formula & symmetry & expt. & functional & result \\
\hline
Hf2CSi & R-3m & - & PET-OMAD-S (machine-learned potential) & energy of formation -0.8 eV/atom \\
CuC₂N₂S₂ & P-1 & volume = 17.25 Å³/atom (300 K, diffraction) & DFT (LDA) & volume 16 Å³/atom \\